Calculated properties

crystal & symmetry & case & functional & remark & volume [Å³ per atom] & measured \\
\hline
La2FeIr4Ge3 & P-4m2 & - & r2SCAN meta-GGA & not the ground state & 18.5 & - \\
BaPb3 & R-3m & +1.6% biaxial strain in the (0001) plane & optB88-vdW & - & 37.5 & - \\
Na2CdSiSeS3 & Cmm2 & - & HSE06 hybrid DFT & - & 21.9 & - \\
HfVMo2N4 & P3m1 & - & optPBE-vdW & - & 10.3 & - \\
NiAs-type NbS & P63/mmc & at 5 GPa & DFT-LDA & - & 14.6 & NbS (P63/mmc) at ambient pressure: volume = 15.42 Å³/atom (diffraction) \\
Ta2MoO8 & Cmm2 & at 15 GPa & PET-OMat-S (machine-learned potential) & - & 13.2 & - \\
TiPbSe & P4/nmm & - & PET-OMAD-S (machine-learned potential) & - & 21.3 & - \\
Li2ScMnSe4 & P2/m & - & PET-OMat-S (machine-learned potential) & - & 19.9 & - \\
CsK2RhO2 & I4/mmm & (001) biaxial strain, ε = +3% & GGA-PBEsol & - & 24.0 & - \\
Ta3Os & Pm-3n & -0.75% uniaxial strain along [110] & MACE-MPA-0 (machine-learned potential) & - & 16.8 & - \\
Co3Ru2Cu2 & C2/m & - & MACE-MPA-0 (machine-learned potential) & - & 12.1 & - \\
HfSnO4 & P4/nmm & - & SevenNet-0 (machine-learned potential) & - & 11.2 & - \\
ZrNbCu2Sn4 & Cmm2 & Cmm2 order & r2SCAN meta-GGA & - & 19.4 & - \\
L12 Pt3Ag & - & - & BLYP & - & 17.0 & volume = 14.83 Å³/atom (diffraction) \\
AlWTiHf2N5 & Imm2 & [010] axis strained uniaxially by -1% & PET-OMat-S (machine-learned potential) & - & 10.3 & - \\
Cs4IrS4 & C2/m & [100] axis strained uniaxially by -1.5% & HSE06 hybrid DFT & not the ground state & 36.6 & - \\